Calculated properties

## Föppl-structure lithium peroxide, at 1.5 GPa
HSEsol results
theoretical energy band gap: 4.38 eV
lab value: LiO (P63/mmc) at ambient pressure: optical gap 3.0 eV (powder, 295 K, UV/Vis diffuse reflectance)